DFT results

GLLB-SC predicts that zinc-blende BeSe [F-43m] has a reciprocal of the direction-averaged inverse hole effective mass of 0.384 m_e.
When GaP (F-43m) is measured, the hole mass is 0.5 m_e (mean value), the shear modulus is 55.3 GPa (isotropic average of measured elastic constants), the Young's modulus is 140 GPa, the C11 is 141.2 GPa (cubic ZnS structure), the C12 is 62.03 GPa (zinc blende, 300 K) and the C44 is 70.47 GPa (single crystal, 300 K). PBEsol predicts that GaP has a reciprocal of the direction-averaged inverse hole effective mass of 0.206 m_e, a Voigt–Reuss–Hill shear modulus of 53.16 GPa, an isotropic Young's modulus in the Voigt–Reuss–Hill (VRH) scheme of 132.1 GPa, an elastic constant C11 of 135.0 GPa, an elastic constant C12 of 60.71 GPa and an elastic constant C44 of 67.59 GPa.
PBEsol gives Na2Te [Fm-3m] (under biaxial strain of -0.8% in the (001) plane) a reciprocal of the direction-averaged inverse hole effective mass of 0.615 m_e, an E_strained − E_unstrained of 0.809 meV/atom and a direction-averaged in-plane stress σ_ip (positive for tension) of -0.308 GPa.
GLLB-SC gives MgZnSe2 [R-3m] (+1.12% shear strain between [11-20] and [0001]) (remark: doubtful) a reciprocal of the direction-averaged inverse hole effective mass of 0.587 m_e.
LDA gives Al2BP3 [I-4m2] (+1% uniaxial strain along [100]) a reciprocal of the direction-averaged inverse hole effective mass of 0.336 m_e.
In the lab, unstrained ZnS (zincblende, F-43m) shows a hole mass of 0.59 m_e (300 K). PBEsol gives zincblende ZnS (under biaxial strain of +1.5% in the (001) plane) a reciprocal of the direction-averaged inverse hole effective mass of 0.351 m_e, an E_strained − E_unstrained of 2.266 meV/atom and a direction-averaged in-plane stress σ_ip (positive for tension) of 1.337 GPa.
PBE gives B1 BaSe a reciprocal of the direction-averaged inverse hole effective mass of 0.497 m_e.
r2SCAN+rVV10 predicts that fluorite CaF2 has a reciprocal of the direction-averaged inverse hole effective mass of 1.954 m_e.
LDA predicts that ZnBeS2 [P3m1] (uniaxial [0001] strain of +2%, laterally clamped) has a reciprocal of the direction-averaged inverse hole effective mass of 0.522 m_e, an E_strained − E_unstrained of 3.833 meV/atom and an applied uniaxial stress (σ > 0 for tension) of 3.934 GPa.
Measurements on unstrained PbSe (halite, Fm-3m) find a hole mass of 0.34 m_e. WC predicts that rock-salt PbSe [Fm-3m] (+4.5% uniaxial strain along [001]) has a reciprocal of the direction-averaged inverse hole effective mass of 0.124 m_e, an E_strained − E_unstrained of 21.01 meV/atom and an applied uniaxial stress (σ > 0 for tension) of 4.678 GPa.
GLLB-SC predicts that ordered In0.5Al0.5P [P-4m2] ((100) in-plane biaxial strain of +2.4%, no out-of-plane cell relaxation) has a reciprocal of the direction-averaged inverse hole effective mass of 0.292 m_e.
PBEsol predicts that rock-salt CaSe [Fm-3m] (at 1.5 GPa) has a reciprocal of the direction-averaged inverse hole effective mass of 0.371 m_e, a Voigt–Reuss–Hill shear modulus of 37.16 GPa, an isotropic Young's modulus in the Voigt–Reuss–Hill (VRH) scheme of 92.01 GPa, an elastic constant C11 of 135.1 GPa and an elastic constant C12 of 20.27 GPa.
LAK gives AlN (under biaxial strain of -2% in the (0001) plane) a reciprocal of the direction-averaged inverse hole effective mass of 0.948 m_e, an E_strained − E_unstrained of 14.34 meV/atom and a direction-averaged in-plane stress σ_ip (positive for tension) of -10.88 GPa.
LAK gives ordered Sc0.5Al0.5N [R3m] (uniaxial [1-100] strain of +1.6%, laterally clamped) (remark: doubtful) a reciprocal of the direction-averaged inverse hole effective mass of 2.212 m_e.
revPBE predicts that Al2LaCu3O6 [C2/m] has a reciprocal of the direction-averaged inverse hole effective mass of 2.191 m_e.
RPBE gives gamma-Mg2SiO4 (remark: doubtful) a reciprocal of the direction-averaged inverse hole effective mass of 3.889 m_e.
Measurements on unstrained SiC (3C, F-43m) find a hole mass of 0.45 m_e. PBE+D2 gives 3C-SiC [F-43m] (+5.4% shear deformation between [001] and [110]) a reciprocal of the direction-averaged inverse hole effective mass of 0.525 m_e, an E_strained − E_unstrained of 23.20 meV/atom and a shearing stress (τ) of 13.34 GPa.
mBJ gives rocksalt LiI (under biaxial strain of -1.5% in the (001) plane) a reciprocal of the direction-averaged inverse hole effective mass of 0.754 m_e.
LAK predicts that sellaite (MgF2) (-2% uniaxial strain parallel to [001]) has a reciprocal of the direction-averaged inverse hole effective mass of 2.855 m_e, an E_strained − E_unstrained of 2.755 meV/atom and an applied uniaxial stress (σ > 0 for tension) of -3.784 GPa.
PBEsol gives dolomite CaMgC2O6 [R-3] (remark: doubtful) a reciprocal of the direction-averaged inverse hole effective mass of 3.936 m_e.
LDA (VWN) gives In2ScNa3S6 [C2/m] (remark: doubtful) a reciprocal of the direction-averaged inverse hole effective mass of 1.058 m_e.
r2SCAN+rVV10 gives Cs2Sb2Al2O7 [P-3m1] (remark: doubtful) a reciprocal of the direction-averaged inverse hole effective mass of 7.230 m_e.
LDA predicts that AlB2P2As [I-4m2] has a reciprocal of the direction-averaged inverse hole effective mass of 0.280 m_e.
Measurements on unstrained ZnTe (zinc blende, F-43m) find a hole mass of 0.6 m_e (single value). LDA gives ZnTe (under biaxial strain of +1% in the (001) plane) a reciprocal of the direction-averaged inverse hole effective mass of 0.176 m_e, an E_strained − E_unstrained of 1.184 meV/atom and a direction-averaged in-plane stress σ_ip (positive for tension) of 0.699 GPa.